At the r²SCAN level, CoAl3O6 [P2, no. 3] shows a theoretical volume deformation potential aV of the bandgap of -1.70 eV, a band gap pressure coefficient of 6.5 meV per GPa and a theoretical derivative of the smallest direct bandgap with respect to ln V of -1.47 eV.

When AgGaGeS4 (orthorhombic Fdd2) is measured, the band gap is 2.84 eV (300 K). At the HSE level, AgGaGeS4 [I-4, no. 82] shows a theoretical Eg of 3.1 eV.

Experimentally, EuAl2Ge2 (P-3m1) has a saturation moment per atom of 1.4 μB (trigonal CaAl2Si2-type, single crystal, 2 K, isothermal magnetization). At the r²SCAN+rVV10 level, EuAl2Ge2 [P-3m1, no. 164] (remark: the magnetic order is undecided) shows a total magnetic moment per atom of 1.4 μB/atom.

At the PBEsol level, SiC: 4H-SiC with 3 C added, in charge state +1, structure 6a2785 shows an E − E_start of -0.36 eV.

At the GGA-PBE level, a (211) slab of CaLa3 [Pm-3m, no. 221] shows a γ_surf of 0.8 J/m^2.

At the r²SCAN+rVV10 level, Ba3MgSe2S3 [P63/mcm, no. 193] shows a total magnetic moment per atom of 0.0 μB/atom.

According to r²SCAN, Hf2CuSi6 [Cmmm, no. 65] has a total magnetic moment per atom of 0.0 μB/atom.

In experiments on WS2 (P63/mmc), the formation enthalpy is -62 kcal/mol (298 K). According to r²SCAN+D4, 2H-WS2 [P63/mmc] has a formation energy from the elements of -0.9 eV per atom.